## Ni3Fe2Mn in #12, under biaxial strain of -1% in the (100) plane
MEAM (force field) results
E(ε) − E(0): 1.813 meV/atom
mean in-plane stress σ_∥ (positive = tensile): -2.525 GPa

## ordered In0.75Ga0.25Se in #156
PBE+D3(BJ) results
calculated direct band gap: 0.319 eV

## ordered MoS1.5Se0.5, atomically thin sheet, +0.75% uniaxial strain along the shortest lattice vector
DFT (PBEsol) results
remark: doubtful
electron affinity: 3.92 eV

## Sn2CuAgNi4 in #123, under biaxial strain of -3% in the (100) plane
WC results
density of states within about 0.2 eV of the Fermi energy: 0.564 states/eV per atom

## ordered WS0.25Se1.75 in #6, +3.6% shear, axes [010] and [001]
GFN1-xTB (tight binding) results
calculated direct band gap: 1.527 eV

## wurtzite GaAs in P63mc
PBE0 results
calculated energy gap: 1.44 eV
experiment: GaAs (F-43m): band gap 1.43 eV (bulk)

## ordered Sn0.5Si0.5C in #115
DFT (PBE) results
remark: without LO-TO splitting
highest-frequency Γ mode without LO–TO splitting: 690 1/cm

## CaBa2TeO6 in #87
DFT (PBE) results
remark: without LO-TO splitting
highest-frequency Γ mode without LO–TO splitting: 701 1/cm
experiment: CaBa2TeO6 (Fm-3m): highest zone-centre phonon 748 cm⁻¹ (powder, Raman)

## Ti2ZrPb3O9 in #99, ε = +2.4% along [001], all other strain components zero
DFT (PBE) results
mean nearest-neighbour distance: 2.034 Å
d_min(Pb–first shell): 2.491 Å
longest Pb–X distance (X = first-shell neighbor): 2.509 Å

## B2 OsHf, under biaxial strain of +1% in the (111) plane
DFT (PBE) results
cell volume per atom: 17.4 Å3/atom
experiment: unstrained OsHf (Pm-3m): volume 16.99 Å³/atom (diffraction)

## MnTiLa2O7 in #36
PBE+U results
a-axis lattice constant: 3.933 Å
lattice parameter b: 25.61 Å
lattice parameter c: 5.520 Å

## P2Se5 (phosphorus pentaselenide) in #43
DFT (PBE) results
calculated energy gap: 0.60 eV

## orthorhombic chromium vanadate in #63
DFT (PBE) results
remark: not the ground state
electron effective mass m*: 2.04 m0

## InI (indium(I) iodide), atomically thin sheet, uniaxial strain ε_yy = +0.5%, y in-plane and ⊥ shortest lattice vector
HSE06 hybrid DFT results
electron affinity: 2.51 eV

## w-BN in P63mc
r2SCAN+D4 results
static dielectric constant κ: 6.8
experiment: BN (cubic): static permittivity 7.1 (polycrystal, 298 K, hot-pressed compact of crystallites, infrared reflectivity oscillator analysis)

## Cu3PS4 (copper thiophosphate) in #6, under biaxial strain of -1.6% in the (001) plane
DFT (PBEsol) results
remark: doubtful
mean in-plane stress σ_∥ (positive = tensile): -2.942 GPa

## SnTiBa2O6 in #123, under biaxial strain of -1% in the (001) plane
PET-OMAD-S (machine-learned potential) results
E(ε) − E(0): 2.708 meV/atom
mean in-plane stress σ_∥ (positive = tensile): -3.337 GPa

## ordered WSe0.5Te1.5 in #187, P3m1 ordered phase, 0% dissimilar pairs
r2SCAN meta-GGA results
remark: doubtful: it includes the strain energy of another functional's geometry
ΔE relative to the P3m1 ordered structure (7% unlike pairs): 2.357 meV/atom

## antifluorite K2Se in Fm-3m, on the lattice of K2S
DFT (PBE) results
remark: without LO-TO splitting
highest-frequency Γ mode without LO–TO splitting: 144 1/cm

## AgNaF2 in #123
BLYP results
remark: doubtful
orientationally averaged effective hole mass (harmonic average): 1.401 m0

## M'-type yttrium tantalate
DFT (PBE) results
calculated direct band gap: 4.384 eV
experiment: YTaO4 (C2/c): band gap 5.0 eV (transmittance)

## GaBi2ScO6 in #146, -1.5% uniaxial deformation along [0001]
DFT (PBE) results
cell volume per atom: 13.3 Å3/atom

## AgCaAs in #189, under biaxial strain of -1.6% in the (0001) plane
DFT (PBE) results
lowest zone-centre optic mode frequency (negative when imaginary): 73.87 1/cm

## AuNaTe in #194
DFT (PBE) results
cell volume per atom: 28.4 Å3/atom
experiment: volume 25.54 Å³/atom (diffraction)

## rosiaite-type strontium metaantimonate
DFT (PBEsol) results
cell volume per atom: 14.6 Å3/atom
experiment: volume 14.35 Å³/atom (294 K, diffraction)

## Ga3In3AsSb5 in #8
PET-OMAD-S (machine-learned potential) results
Hill shear modulus: 22.74 GPa
E_Hill: 58.66 GPa

## InH2F in #123, -0.75% uniaxial deformation along [001]
DFT-LDA results
cell volume per atom: 14.9 Å3/atom

## Cr3TiLi4O8 in #12
PBE+U results
cell volume per atom: 9.2 Å3/atom

## FeCu2SiTe4 in #42, under biaxial strain of -0.8% in the (001) plane
DFT (PBEsol) results
a-axis lattice constant: 8.243 Å
lattice parameter b: 8.268 Å
lattice parameter c: 11.82 Å
mass density: 5.947 g/cm3
mean nearest-neighbour distance: 2.531 Å
d_min(Cu–first shell): 2.523 Å

## cubic barium ruthenate, under 6 GPa pressure
HSEsol results
net spin moment: 0.40 μB/atom
experiment: BaRuO3 (3C cubic perovskite, Pm-3m) at ambient pressure: saturation moment per atom 0.16 μB

## ZnMgGe2O6 in #146, under biaxial strain of +1% in the (0001) plane
HSE06@PBE results
calculated direct band gap: 4.812 eV

## AlCu3Ni in #160
EAM (force field) results
cell volume per atom: 12.6 Å3/atom